Computed values

SG4 run on TaSr3N3 [Cmcm], on the lattice of Ca3TaN3 finished: theoretical band gap = 0.60 eV
HSE06 run on SnPb3S2Se2 [Cmmm], at 4 GPa finished: theoretical band gap = 0.00 eV
HSE06 run on B4N2PAs [R3m] finished: theoretical band gap = 0.64 eV
DD-RSH-CAM run on Pt2CdZnMg2O8 [Imm2], -0.5% uniaxial strain along [010] finished: theoretical band gap = 4.00 eV
PBEsol run on ramsdellite-type TiO2, at 20 GPa finished: theoretical band gap = 1.90 eV; vs experiment: TiO2 (anatase, I41/amd) at ambient pressure: band gap = 3.2 eV
mBJ run on Cd3LiTlO4 [Cm] finished: theoretical band gap = 2.20 eV
LDA run on rutile GeO2 [P42/mnm], -0.8% uniaxial strain along [001] finished: theoretical band gap = 1.34 eV; vs experiment: unstrained GeO2 (rutile, P42/mnm): band gap = 4.68 eV (10 K, optical absorption)
rVV10 run on Mo2S3Te [P3m1] finished: theoretical band gap = 0.00 eV
HSE06 run on AlB3N4 [Pm], -1.5% uniaxial strain along [001], other dimensions held finished: theoretical band gap = 4.26 eV
N12 run on NaGeAs [R3m], on the lattice of NaGeP finished: theoretical band gap = 0.45 eV
HSE06 run on AlCuBe2S4 [I-42m] finished: theoretical band gap = 3.43 eV
r²SCAN run on AlPt [Pmma], on the lattice of CoPt finished: theoretical band gap = 0.00 eV; vs experiment: unstrained AlPt (P213): band gap = 0 eV (a metal, no gap)
MGGAC run on fcc Ir [Fm-3m], -2.25% uniaxial strain along [111] finished: theoretical band gap = 0.00 eV; vs experiment: unstrained Ir (Fm-3m): band gap = 0 eV (a metal, no gap)
PBEsol run on CdZnSr2O2Te2 [Cm] finished: theoretical band gap = 1.48 eV
DD-r2SCANH+SOC run on ScSeCl [P63mc] finished: theoretical band gap = 3.49 eV
HSE06 run on AgCuSrGeS3Se [P1] (remark: doubtful: this method may have relaxed the cell to another structure than the given one) finished: theoretical band gap = 1.77 eV
HSE12s run on La3Ca [P-6m2] finished: theoretical band gap = 0.00 eV
B3LYP run on 2H-GaP, +1.5% biaxial strain in the (11-20) plane finished: theoretical band gap = 2.52 eV; vs experiment: GaP (P63mc): band gap = 2.19 eV (nanostructure, film, 10 K, photoluminescence excitation)
SCAN run on Ti3MnFe2 [P4/mmm], at 4 GPa finished: theoretical band gap = 0.00 eV
LDA run on HfN [P63/mmc] finished: theoretical band gap = 0.00 eV; vs experiment: HfN (Fm-3m): band gap = 0 eV (a metal, no gap)
DD-r2SCANH run on Mg2Ba2SeS3 [Pmm2], +1% uniaxial strain along [001] finished: theoretical band gap = 3.75 eV
HSE06 run on SnIn2Rh2 [P-3m1] finished: theoretical band gap = 0.00 eV
LDA run on 3R-WS2 finished: theoretical band gap = 0.95 eV; vs experiment: optical gap = 2.07 eV (3R)
vdW-DF-cx run on HfZrCSe [R3m] finished: theoretical band gap = 0.00 eV